Calculated properties

Formula	Space group	Method	Remark	Result	observed
B2 TiRu	-	r2SCAN+rVV10	-	V/N 14 A^3/atom	volume = 14.47 Å³/atom (diffraction)
W18O49	P2/m	DFT-HSE06	-	V/N 13 A^3/atom	volume = 13.16 Å³/atom (diffraction)
NaVSi2O6 pyroxene	-	revPBE+D3	-	V spin magnetic moment ms 1.45 μB	-
CaGa2O4	Pna21	PBE0	-	ε∞ 3.11	-
Pd	-	rVV10	-	V/N 16 A^3/atom	volume = 14.75 Å³/atom (diffraction)
pyrope (Mg3Al2Si3O12)	-	PBEsol, harmonic, on the crystal relaxed again in that	without LO-TO splitting	ω_max(Γ) 1038 1/cm	-
Ti2InC	P63/mmc	BLYP	-	modulus of elasticity in shear (isotropic) 83.6 GPa; orientation-averaged Young's modulus 201 GPa; effective isotropic Poisson ratio 0.202; elastic stiffness constant C11 252 GPa; elastic stiffness constant C12 60.3 GPa; elastic stiffness constant C13 45.7 GPa	-
calcite-type FeCO3	-	r2SCAN0	-	unit-cell parameter a 4.667 Å; cell parameter along the c axis 15.294 Å	a = 4.68, c = 15.36 Å